First-principles data

compound, symmetry, case, observed, functional, remark, result
Cu2V4O11, C2/m, -, -, DFT (PBE), -, ρ_calc 4.321 g cm⁻³; average nearest-neighbor distance ⟨d_NN⟩ 1.752 angstrom; a 14.95 angstrom; lattice constant b 3.461 angstrom; lattice constant c 9.004 angstrom; lattice angle β of the conventional cell 123.3 degrees
rhombohedral ScAlN2, R-3m, +2% uniaxial strain along [11-20], -, hybrid DFT (HSE06), -, computed band gap 1.89 eV
trigonal Y2CdSe4, P3m1, at 1 GPa, -, DFT (PBE), -, harmonic mean of the directional hole effective masses 1.675 mₑ
SnO, -, "atomically thin sheet, -2% biaxial strain in its plane", -, DFT (PBEsol), -, E_strained − E_unstrained 7.623 meV/atom; mean in-plane 2D stress (positive = tensile) -1.774 N/m
hexagonal MoN, P6_3/mmc, +1.6% uniaxial strain along [0001], unstrained MoN (hexagonal): density = 9.18 g/cm³ (theoretical (full) density), DFT (r2SCAN), -, a 2.839 angstrom; lattice constant c 11.58 angstrom; ρ_calc 9.032 g cm⁻³; average nearest-neighbor distance ⟨d_NN⟩ 2.167 angstrom; shortest N–neighbor distance in the first coordination shell 2.146 angstrom; maximum first-shell bond length around nitrogen 2.230 angstrom
NaCl-type MgTe, -, started as rocksalt, MgTe (phase not stated): band gap = 3.49 eV, GW (G₀W₀@PBE), -, computed band gap 1.22 eV
tetragonal VO2, I4_1/amd, -, -, DFT (PBE), -, density of states N(E) averaged over approximately E_F ± 0.2 eV 0.605 states/eV per atom; electron spin polarization in an energy window around E_F 98.98 %; maximum spin magnetic moment on a single atom 1.205 μB
cubic PbVO3, Pm-3m, spins alternating (110) planes, -, DFT (PBE), -, net magnetic moment μ 0.00 μB per atom
monoclinic Ca2Mg4PBi3, Cm, -, -, DFT (PBE), -, ρ_calc 4.899 g cm⁻³; average nearest-neighbor distance ⟨d_NN⟩ 2.858 angstrom; a 17.08 angstrom; lattice constant b 4.654 angstrom; lattice constant c 8.057 angstrom; lattice angle β of the conventional cell 117.8 degrees
monoclinic Pd2Ni2GeSi3, Pm, +3% biaxial strain in the (001) plane, -, AM05, -, atomic volume 13.9 Å^3/atom
monoclinic Mg3CdZn4O8, Pm, "+2% uniaxial strain along [001], other dimensions held", -, DFT (PBEsol), -, computed band gap 0.81 eV
CoCuAl2, P4/mmm, -, -, DFT (r2SCAN), -, computed band gap 0.00 eV
monoclinic SrMg2Al2, Cm, -, -, revTPSS, -, density of states N(E) averaged over approximately E_F ± 0.2 eV 0.415 states/eV per atom
rock-salt InN, Fm-3m, -0.8% uniaxial strain along [001], -, DFT (PBE), doubtful, density of states N(E) averaged over approximately E_F ± 0.2 eV 0.015 states/eV per atom
rock-salt AgF, -, -, volume = 14.89 Å³/atom (diffraction), PBE+SOC, -, atomic volume 15.8 Å^3/atom
trigonal Sn2S3Te, P3m1, -, -, vdW-DF-C09, -, computed band gap 0.00 eV
monoclinic Ta3Ge2Si4, C2, "+2% uniaxial strain along [100], other dimensions held", -, DFT (PBE), -, density of states N(E) averaged over approximately E_F ± 0.2 eV 0.374 states/eV per atom; E_strained − E_unstrained 5.809 meV/atom; σ_uniaxial (tensile > 0) 6.083 GPa
Ga4Al4N3As5, Pm, -, -, DFT (PBEsol), -, ρ_calc 4.759 g cm⁻³; average nearest-neighbor distance ⟨d_NN⟩ 2.122 angstrom; a 6.462 angstrom; lattice constant b 3.638 angstrom; lattice constant c 11.93 angstrom; lattice angle β of the conventional cell 90.29 degrees
cubic RuCo2Al, Fm-3m, -, -, DFT (PBEsol), -, density of states N(E) averaged over approximately E_F ± 0.2 eV 0.781 states/eV per atom; average v_F 2.910 10⁵ m/s; electron spin polarization in an energy window around E_F -23.27 %; isotropic shear modulus μ (Hill approximation) 85.46 GPa; Hill-averaged Young's modulus 226.6 GPa; elastic constant C11 269.9 GPa
trigonal LiCrS2, P-3m1, -, "ordered moment = 2.26 μB (powder, for Cr, neutron diffraction)", DFT (r2SCAN), not the ground state, maximum spin magnetic moment on a single atom 3.000 μB
monoclinic AlBN2, Cm, -, -, GW (G₀W₀@PBE), -, computed band gap 3.59 eV
orthorhombic Ta2NbAl9, Fmmm, -, -, PET-OMat-S (machine-learned potential), -, B_0 128 GPa
TaN, P63/mmc, -, -, DFT (PBE), -, density of states N(E) averaged over approximately E_F ± 0.2 eV 0.251 states/eV per atom
orthorhombic TlTaO4, Cmc2_1, +1.6% biaxial strain in the (001) plane, -, HSE06@PBE, -, computed smallest valence-to-conduction band gap at the same k-point 1.878 eV